Simulation summary

According to r2SCAN, CaO$_{3}$Pb$_{2}$ (space group I4/mmm, tetragonal) has an optical permittivity ε$_{opt}$ of 7.16, a lowest optical phonon frequency of -114 cm⁻¹ and a maximum phonon frequency ω$_{max}$ at Γ (with NAC) of 515 cm⁻¹.

At the r2SCAN level, Li$_{2}$MgS$_{4}$Si (space group Pnma, orthorhombic) shows a formation energy of -1.3 eV atom⁻¹.

According to r2SCAN, VBO4 (space group I-4) has a static dielectric constant κ of 7.

According to HSE06, BaCdTe2 (space group Pnma) has a calculated minimum direct energy gap of 1.96 eV.

At the r2SCAN+rVV10 level, Cu$_{2}$LiP$_{2}$ (space group I4/mmm, tetragonal) shows a volume per atom of 14 Å^3/atom. Experiment gives Cu2LiP2 (I4/mmm) a volume of 14.43 Å³/atom (diffraction).

At the r2SCAN level, Cd$_{3}$HgMg$_{2}$Sc$_{2}$ (space group R3m, rhombohedral) shows a r2SCAN electron-phonon resistivity at 300 K in the lowest-resistivity direction of 11.49 μΩ cm, a ratio of the largest to the smallest principal resistivity calculated with r2SCAN of 1.06, a ρ$_{ph}$(77 K) from Ziman's formula with r2SCAN of 2.20 μΩ cm, a r2SCAN relative temperature coefficient of the electron-phonon resistivity, d(ln ρ)/dT, at 300 K of 0.352 % per K, a Drude momentum relaxation time at T = 300 K calculated with r²SCAN of 16.8 fs and an intraband plasma energy at the r2SCAN level of 4.99 eV.

At the PBEsol level, NaSr2Cu2I2 (space group P-6m2) shows an electrical resistivity at 300 K of 28 μΩ cm.

According to r2SCAN, Li2MgSnTe4 (space group I-4) has a magnetization M of 0.0 μB/atom.

At the r2SCAN level, ReSi$_{2}$ (space group I4/mmm, tetragonal) shows a formation energy of -0.2 eV atom⁻¹. In the lab, it shows a formation enthalpy of -90.4 kJ/mol, or -0.312 eV/atom (tetragonal, 298 K, uncertainty 31.4 kJ/mol).

According to r2SCAN, Ce4PdTl12 (space group Im-3m) has a volume per atom of 27 Å^3/atom.

At the PBEsol level, LiMgRhAs (space group F-43m) shows a volume per atom of 14 Å^3/atom.

According to r2SCAN+rVV10, SbTiZr (space group P4/nmm, tetragonal) has a formation energy of -0.8 eV atom⁻¹.